Simulation summary

We ran HSEsol on the (100) facet of Mo4Zr (space group I4/m) (14.3 Å thick film) and found that its vacuum work function is 4.36 eV.
When CrNa2ScSe4 (space group P2/m) is calculated with GGA-PBEsol, the highest spin moment of any atom is 2.926 μ_B.
When Ru substituting for Ge in GeBi4Te7 (space group P-3m1) (1 in 4) is calculated with r²SCAN+rVV10, the substitutional energy is 0.77 eV.
We ran r²SCAN on a neutral As vacancy (site 2 of 4) in As4In6NP (space group C2) (calculated in a cell of 36 atoms) and found that its mean radial displacement of the defect's first coordination shell (positive outward) is -0.308 Å and its largest host-atom relaxation distance is 0.526 Å.
When Cd3Mg4MnS4Te4 (space group Cm) is calculated with SevenNet-0 (machine-learned potential), the polycrystalline shear modulus in the Voigt-Reuss-Hill approximation is 12.73 GPa, the isotropic Young's modulus in the Voigt–Reuss–Hill (VRH) scheme is 34.74 GPa, the Γ-point frequency of the computational cell's topmost phonon branch is 314.2 cm^-1, the alloy formation enthalpy from the Pmc21 parent compounds MgCdSTe and MgMnSTe is -1.767 meV per atom, the Voigt-Reuss-Hill Poisson ratio ν_VRH is 0.364 and the longitudinal sound velocity v_l (polycrystalline) is 3.837 km s⁻¹.
When C4Ge7Si5 (space group P1) is calculated with r²SCAN, the lattice parameter along the a axis is 3.515 Å, the b-axis lattice constant is 6.243 Å and the cell length c is 12.16 Å.
We ran TM on neutral antisite Sc on the Bi sublattice in Ba4Bi3O12Sc (space group Im-3m) (relative to the pure elements, supercell of 40 atoms) (remark: doubtful: it includes the strain energy of another functional's geometry) and found that its energy of formation is -6.20 eV.
When the (010) facet of Cd3Hg2S2Te3 (space group Cm) (8.8 Å thick film) is calculated with HSE, the theoretical energy band gap is 1.94 eV.
We ran HSE on CdHgSe2 (space group Cm) and found that its formation energy from the elements is -0.54 eV/atom.
When Ta substituting for Zr (site 2 of 3) in HfZrC2 (space group P3m1) (1 in 9) is calculated with OFR2, the density of electronic states g(E) within roughly 0.4 eV on either side of the Fermi level is 0.152 states/eV per atom.
We ran GGA-PBEsol on Fe4Ge2Y (space group P4_2/mnm) and found that its lattice parameter along the a axis is 7.130 Å, its cell length c is 3.741 Å, its ρ_calc is 7.990 g/cc, its mean nearest-neighbour distance is 2.413 Å and its shortest interatomic distance is 2.323 Å. Experiment gives it a = 7.315, c = 3.867 Å (polycrystal, 293 K, neutron powder diffraction).
We ran GGA-PBEsol on the (0001) facet of AuPd3Sb8 (space group R-3) (11.3 Å thick film) and found that its density of electronic states g(E) within roughly 0.2 eV on either side of the Fermi level is 0.477 states/eV per atom.